DFT results

formula  space group  theory  remark  result  measured
MnNb2Ta  Immm, #71  MACE-MPA-0 (machine-learned potential)  -  mean atomic volume 16.3 Å³ per atom  -
ordered GeS0.2Se0.8  C2/m, #12  DFT (PBEsol)  without LO-TO splitting  highest-frequency Γ mode without LO–TO splitting 191 cm⁻¹  -
Au3La3SbP2H3  R3, #146  PBEsol+D3  -  ΔHf -0.86 eV per atom  -
Ag2S  Cmcm, #63  DFT-LDA  -  mean atomic volume 18.3 Å³ per atom  Ag2S (P21/c): volume 18.95 Å³/atom (diffraction)